WC gives Cd5S3Se2 (space group #166) an average DOS within approximately ±0.2 eV of the Fermi level of 0.127 states/eV per atom. PET-OMAD-S (machine-learned potential) gives In2AlAs3 (space group #156) an average κL at 300 K of 13.70 W/m·K, a lattice thermal conductivity κ⊥ (normal to c) at 300 K of 15.42 W/m·K, a c-axis κ_lat at 300 K of 10.25 W/m·K and an orientation-averaged phonon thermal conductivity at 300 K for isotopically pure material of 13.71 W/m·K. PBEsol gives Cu3Au-type MnNi3 (uniaxial strain ε = -2% along [001]) a magnetic moment of 1.13 Bohr magnetons per atom. In the lab, unstrained MnNi3 (Cu3Au(L1_2) type, ordered, Pm-3m) shows a saturation moment per atom of 1.1 μB (extrapolated to 0 K, highest reported value). PET-OMat-S (machine-learned potential) gives SrCa3Zn2 (space group #99) a mean atomic volume of 32.2 Å^3/atom. PBEsol+SOC predicts that FeCo2Rh (space group #119) (under 4 GPa pressure) has an average DOS within approximately ±0.2 eV of the Fermi level of 1.433 states/eV per atom, a largest atomic spin magnetic moment of 2.640 Bohr magnetons and a maximum absolute site-resolved orbital moment m_orb of 0.085 Bohr magnetons. WC gives In5AlN3P3 (space group #156) (+3.6% [0001]/[1-100] shear strain) a computed band gap of 0.00 eV. HSEsol predicts that ZnAlAsS (space group #160) (under biaxial strain of +1% in the (10-10) plane) has a computed lowest direct bandgap of 2.001 eV. HSE06 gives CsK2RhCl6 (space group #148) (under 6 GPa pressure) a computed lowest direct bandgap of 3.677 eV. HSE06 gives Ag2S (space group Cmcm) (remark: doubtful: it relaxed to a cell whose proportions differ from the given one's by over 8%) a computed band gap of 1.88 eV. As measured, Ag2S (P21/c) has a band gap of 1.0 eV (diffuse reflectance spectroscopy). r²SCAN+SOC gives VTaGe4 (space group #12) an average DOS within approximately ±0.2 eV of the Fermi level of 0.332 states/eV per atom. HISS gives Cd3Hg3Se5Te (space group P3m1) a mean atomic volume of 29.6 Å^3/atom. PBEsol gives NiLi (space group #221) a mean atomic volume of 10.6 Å^3/atom. PBEsol gives Ti2Pt (space group I4/mmm) a mean atomic volume of 15.5 Å^3/atom. PBEsol gives AgNiIn3 (space group #156) a K0 of 86 GPa. SevenNet-l3i5 (machine-learned potential) gives Cu2SiS3 (space group #36) (under biaxial strain of -3% in the (001) plane) a ΔE vs. the undeformed cell of 15.37 meV per atom and a mean in-plane stress σ∥ (positive = tensile) of -4.723 GPa. r²SCAN gives MgYScPt2 (space group #119) a unit-cell edge length a of 4.126 Å, a unit cell dimension c of 12.19 Å, a crystal density of 8.776 g/cm³, an average nearest-neighbor distance ⟨dNN⟩ of 2.777 Å, a d_min(Y–first shell) of 3.206 Å and a longest Y–neighbour distance in the first coordination sphere of 3.206 Å. r²SCAN gives BaSr2O3 (space group #63) an average distance between Sr and its 6 nearest neighbours of 2.598 Å. PET-OMat-S (machine-learned potential) predicts that YNi3Ga2 (space group #65) (remark: without LO-TO splitting) has a top zone-centre optical mode of 295 cm^-1. r²SCAN predicts that FrFeF6 (space group #166) (remark: doubtful: two programs disagree under PBEsol) has a conduction-band effective mass of 6.33 m_e. HISS gives V2CdCl6 (space group #12) (remark: not the ground state) a largest atomic spin magnetic moment of 2.671 Bohr magnetons. r²SCAN gives yttrium oxytelluride (space group #139) (under biaxial strain of +1.6% in the (110) plane, other dimensions fixed) a computed band gap of 1.39 eV. MN12-SX predicts that Rh5Al3 (space group #65) has a computed band gap of 0.00 eV. r²SCAN+SOC predicts that Ta2VPt (space group #123) has a ΔEf of -0.35 eV atom⁻¹. r²SCAN gives SrNi2As2 (space group I4/mmm) a c-axis resistivity–mean free path product of 22.48 10⁻¹⁶ Ω m².